Compound  Space group  observed  Method  Remark  V/N [Å³/atom]
paramelaconite (Cu4O3)  -  volume = 12.09 Å³/atom (diffraction)  vdW-DF3-opt2  -  12.1
RbTiO(PO4)  No. 33  volume = 13.91 Å³/atom (293 K, diffraction)  optB88-vdW  -  14.1
alpha-NbO2  No. 88  volume = 11.68 Å³/atom (diffraction)  GGA-PBE  -  12.0
EuAuSb  No. 194  volume = 26.70 Å³/atom (diffraction)  AM05  -  25.4
AlB2-type YB2  -  volume = 12.12 Å³/atom (diffraction)  HSE06+D3  -  11.6
rock-salt CaO  Fm-3m  volume = 13.94 Å³/atom (298 K, diffraction)  B3LYP  -  14.1
AgCd2GaS4  No. 31  volume = 23.30 Å³/atom (293 K, diffraction)  PBE0  -  23.6
cubic SrCl2  -  volume = 28.30 Å³/atom (diffraction)  PBE0  -  28.6
C15 ScAl2  No. 227  -  HSE06 hybrid DFT  -  18.1
C14 HfAl2  No. 194  -  revTPSS  -  16.9
Re2P  No. 62  volume = 13.62 Å³/atom (diffraction)  vdW-DF3-opt2  -  13.7
HgF  No. 139  volume = 18.25 Å³/atom (diffraction)  revPBE  -  24.0
LiZnN  No. 216  volume = 9.67 Å³/atom (diffraction)  r2SCAN+rVV10  -  9.5
layered perovskite Sr2RuO4  No. 139  volume = 13.64 Å³/atom (diffraction)  DFT-LDA  -  12.9
CsNbB2O6  No. 31  volume = 14.58 Å³/atom (diffraction)  HSEsol  -  14.4
Nd2Te3  No. 62  volume = 31.72 Å³/atom (153 K, diffraction)  GGA-PBE  -  33.0
ThS  Fm-3m  volume = 22.93 Å³/atom (diffraction)  BLYP  -  24.7
NdAlO3  R-3c  volume = 10.69 Å³/atom (diffraction)  GGA-PBE  -  10.9
D023 ZrAl3  -  volume = 17.28 Å³/atom (diffraction)  r2SCAN+rVV10  -  17.1
XA-type Fe2CoSi  -  -  r2SCAN0  -  11.8
double perovskite Ca2InNbO6  -  volume = 12.52 Å³/atom (diffraction)  B3LYP  -  12.8
Heusler Co2FeGe  -  -  revPBE+D3  -  11.3
CsSbS2  No. 14  volume = 32.64 Å³/atom (diffraction)  vdW-DF2  -  36.7
Eu2ZnGe2OS6  P-421m  -  rVV10  -  22.8
AsI3  No. 148  volume = 40.19 Å³/atom (diffraction)  r2SCAN-L  -  42.0
fluorite-type CoSi2  No. 225  volume = 12.87 Å³/atom (diffraction)  LAK  -  12.8
Li2B4O7  No. 110  volume = 8.89 Å³/atom (diffraction)  AM05  -  9.4
ZrCl3  P63/mcm  ZrCl3 (C2/m): volume = 40.84 Å³/atom (diffraction)  vdW-DF2  -  28.4
ErPt2  Fd-3m  volume = 18.11 Å³/atom (diffraction)  revPBE+D3  -  17.9
alpha-MoO3  No. 62  volume = 12.69 Å³/atom (diffraction)  HSE06 hybrid DFT  it relaxed far from the starting structure  14.6
Ba5(BO3)3F  No. 62  volume = 16.12 Å³/atom (293 K, diffraction)  GGA-PBEsol  -  15.9
cubic Laves phase LaRu2  -  volume = 19.10 Å³/atom (diffraction)  GGA-PBE  -  19.1